HfSe2 in I-42d
functional: PBE
polycrystalline shear modulus in the Voigt-Reuss-Hill approximation: 5.43 GPa
Young's modulus (Voigt–Reuss–Hill average): 12.95 GPa
C11: 13.50 GPa
C12: -0.75 GPa
C13: 6.38 GPa

Ga<sub>3</sub>As<sub>2</sub>Bi in I-4m2, at the lattice parameters of Ga<sub>3</sub>As<sub>2</sub>Sb
functional: PBE
polycrystalline shear modulus in the Voigt-Reuss-Hill approximation: 29.47 GPa
Young's modulus (Voigt–Reuss–Hill average): 75.79 GPa
C11: 102.0 GPa
C12: 31.42 GPa
C13: 44.13 GPa
C33: 87.21 GPa

antifluorite dimagnesium stannide
functional: PBE
polycrystalline shear modulus in the Voigt-Reuss-Hill approximation: 26.01 GPa
Young's modulus (Voigt–Reuss–Hill average): 64.34 GPa
C11: 69.44 GPa
C12: 26.36 GPa
C44: 29.51 GPa
ν<sub>H</sub>: 0.237
expt.: shear modulus = 34.2 GPa (Voigt average from measured stiffnesses), C11 = 82.4 GPa (300 K), C12 = 20.8 GPa (sound velocities), C44 = 36.6 GPa (300 K)

SnMoS<sub>4</sub> in P-6m2
functional: vdW-DF-C09
polycrystalline shear modulus in the Voigt-Reuss-Hill approximation: 28.38 GPa
Young's modulus (Voigt–Reuss–Hill average): 73.25 GPa
C11: 188.2 GPa
C12: 62.80 GPa
C13: 15.54 GPa
C33: 60.25 GPa

Sr<sub>3</sub>ZrSn<sub>2</sub>O<sub>9</sub> in Cmmm
functional: rigid-ion Morse (force field)
polycrystalline shear modulus in the Voigt-Reuss-Hill approximation: 95.04 GPa
Young's modulus (Voigt–Reuss–Hill average): 238.8 GPa

InSb (indium monoantimonide) in F-43m, at the lattice parameters of GaSb
functional: PBEsol
polycrystalline shear modulus in the Voigt-Reuss-Hill approximation: 16.76 GPa
Young's modulus (Voigt–Reuss–Hill average): 47.60 GPa
C11: 112.8 GPa
C12: 92.90 GPa
C44: 23.74 GPa
expt.: unstrained InSb (zincblende, F-43m): shear modulus = 24.2 GPa (isotropic polycrystal average), Young's modulus = 61.9 GPa (isotropic polycrystal average)

ordered Ta<sub>0.25</sub>Nb<sub>0.75</sub>S<sub>2</sub> in R3m
functional: LDA
polycrystalline shear modulus in the Voigt-Reuss-Hill approximation: 33.63 GPa
Young's modulus (Voigt–Reuss–Hill average): 85.56 GPa
C11: 198.5 GPa
C12: 66.25 GPa
C13: 14.10 GPa
C33: 70.27 GPa

ZnHfTa<sub>2</sub>O<sub>8</sub> in P2
functional: MACE-MPA-0 (machine-learned potential)
polycrystalline shear modulus in the Voigt-Reuss-Hill approximation: 61.89 GPa
Young's modulus (Voigt–Reuss–Hill average): 164.5 GPa
ν<sub>H</sub>: 0.329
v<sub>L</sub> (polycrystal): 5.350 km s⁻¹
speed of sound (shear waves, polycrystal): 2.700 km s⁻¹
θ<sub>D</sub> from elastic constants: 394.1 K

Ga2AlBSb4 in R3m
functional: PET-OMat-S (machine-learned potential)
polycrystalline shear modulus in the Voigt-Reuss-Hill approximation: 30.21 GPa
Young's modulus (Voigt–Reuss–Hill average): 76.08 GPa
C11: 92.98 GPa
C12: 31.96 GPa
C13: 28.29 GPa
C33: 112.2 GPa

L12 LaTl<sub>3</sub> in Pm-3m
functional: PET-OMat-S (machine-learned potential)
polycrystalline shear modulus in the Voigt-Reuss-Hill approximation: 18.69 GPa
Young's modulus (Voigt–Reuss–Hill average): 49.01 GPa
C11: 60.75 GPa
C12: 34.57 GPa
C44: 23.72 GPa
ν<sub>H</sub>: 0.311

ordered AlP<sub>0.5</sub>As<sub>0.5</sub> in F-43m
functional: PET-OMAD-S (machine-learned potential)
polycrystalline shear modulus in the Voigt-Reuss-Hill approximation: 38.67 GPa
Young's modulus (Voigt–Reuss–Hill average): 99.15 GPa
ω<sub>max</sub>(Γ) of the simulation cell: 410.6 1/cm
E − E(R3m ordering): -0.097 meV atom⁻¹

GaAl<sub>2</sub>BAs<sub>4</sub> in P3m1
functional: SevenNet-0 (machine-learned potential)
polycrystalline shear modulus in the Voigt-Reuss-Hill approximation: 29.48 GPa
Young's modulus (Voigt–Reuss–Hill average): 77.20 GPa
C11: 99.63 GPa
C12: 48.10 GPa
C13: 42.26 GPa
C33: 149.3 GPa

chalcopyrite CGSe in I-42d
functional: WC
polycrystalline shear modulus in the Voigt-Reuss-Hill approximation: 25.20 GPa
Young's modulus (Voigt–Reuss–Hill average): 67.07 GPa
C11: 86.70 GPa
C12: 55.61 GPa
C13: 55.47 GPa

La<sub>2</sub>PbTiO<sub>6</sub> in R-3
functional: MACE-MPA-0+D3(BJ) (machine-learned potential)
polycrystalline shear modulus in the Voigt-Reuss-Hill approximation: 36.74 GPa
Young's modulus (Voigt–Reuss–Hill average): 98.95 GPa
C11: 232.7 GPa
C12: 130.6 GPa
C13: 52.59 GPa
C33: 121.3 GPa

PbZrO3 in Pm-3m, at 5 GPa
functional: rVV10
polycrystalline shear modulus in the Voigt-Reuss-Hill approximation: 84.64 GPa
Young's modulus (Voigt–Reuss–Hill average): 219.5 GPa
C11: 341.4 GPa
C12: 98.76 GPa
C44: 66.29 GPa
expt.: PbZrO3 (cubic perovskite, Pm-3m) at ambient pressure: C11 = 212 GPa (single crystal, paraelectric phase, 151 K above Tc, slightly clamped, Brillouin light scattering), C44 = 71.3 GPa (single crystal, paraelectric phase, about 151 K above the antiferroelectric transition, Brillouin light scattering)

NaAgNb2O6 in R3
functional: MACE-MPA-0 (machine-learned potential)
polycrystalline shear modulus in the Voigt-Reuss-Hill approximation: 33.47 GPa
Young's modulus (Voigt–Reuss–Hill average): 90.76 GPa
C11: 180.2 GPa
C12: 84.77 GPa
C13: 66.14 GPa
C33: 156.2 GPa